Computed values

[PBE+D3(BJ)] ordered MoSeTe₀.₂₅S₀.₇₅ (No. 8), ε = +3% along [100], all other strain components zero: effective mass of electrons = 0.61 m0
[PBEsol] ordered ZnS₀.₈Se₀.₂ (No. 160): effective mass of electrons = 0.15 m0
[PBEsol] YScInN₃ (No. 156), ε = -3% along [0001], all other strain components zero: effective mass of electrons = 0.47 m0
[PBEsol] caesium manganese chloride (CsMnCl₃) (No. 166), -3% [11̄00] uniaxial strain (remark: not the ground state): effective mass of electrons = 1.40 m0
[PBE+D2] paraelectric lithium metaniobate (remark: doubtful): effective mass of electrons = 0.59 m0
[PBEsol] ordered Sc₀.₅Al₀.₅N (No. 187), using the InAlN₂ cell parameters: effective mass of electrons = 0.22 m0
[PBE] Cd₅Pb₃Te₈ (No. 8), using the Cd₅Hg₃Te₈ cell parameters: effective mass of electrons = 0.34 m0
[optB88-vdW] macedonite (lead(II) titanate), +1.6% [110] uniaxial strain (remark: doubtful): effective mass of electrons = 0.77 m0
[AM05] HfSnS4 (Imma): effective mass of electrons = 0.20 m0
[PBE] Sn₃Si₂GeS₁₂ (No. 3), 2.5 GPa (remark: doubtful): effective mass of electrons = 0.82 m0
[SCAN] calcite-type ScBO3 (R-3c), +1.2% shear strain between [0001] and [1-100] (remark: doubtful): effective mass of electrons = 1.43 m0
[PBEsol] SnSi₂O₆ (No. 15): effective mass of electrons = 0.47 m0
[r²SCAN+D4] In3GaSe4 (P3m1): effective mass of electrons = 0.11 m0
[PBEsol] YInGa₂Al₂Sb₆ (No. 8) (remark: doubtful: the gap is so narrow that the bands may be inverted): effective mass of electrons = 0.05 m0
[optB88-vdW] CdAl₂Se₂Te₂ (No. 40), 50% unlike-species pairs, C2 ordering: effective mass of electrons = 0.21 m0
[PBEsol] ordered Ba₀.₅Sr₀.₅Zr₀.₅Ti₀.₅O₃ (No. 25), ε_biax = +3% in the (001) plane: effective mass of electrons = 1.37 m0
[LDA] Ag3AsS3 (R3c), -1.5% uniaxial strain along [0001]: effective mass of electrons = 0.45 m0
[PBE] In2Ga3N5 (C2): effective mass of electrons = 0.06 m0
[PBEsol] Ga5AlP3As3 (Pmm2), -2% uniaxial strain along [001]: effective mass of electrons = 0.30 m0
[optB88-vdW] Na₂YAuCl₆ (No. 225), 2 GPa: effective mass of electrons = 0.41 m0
[LDA] alpha-gallium sesquioxide (No. 167), -2% [0001] uniaxial strain: effective mass of electrons = 0.24 m0 [measured: Ga2O3 (alpha (corundum, rhombohedral), R-3c): electron mass = 0.297 m_e (film, in the basal plane, infrared ellipsometry)]
[PBEsol] Cu4TiS4 (I-42m), -3% biaxial strain in the (001) plane: effective mass of electrons = 0.77 m0
[LDA] cristobalite-like germanium(IV) selenide (No. 122), -0.8% [100] uniaxial strain: effective mass of electrons = 0.53 m0
[optB88-vdW] ordered Cs₀.₅Rb₀.₅Cl₀.₅I₀.₅ (No. 99): effective mass of electrons = 0.38 m0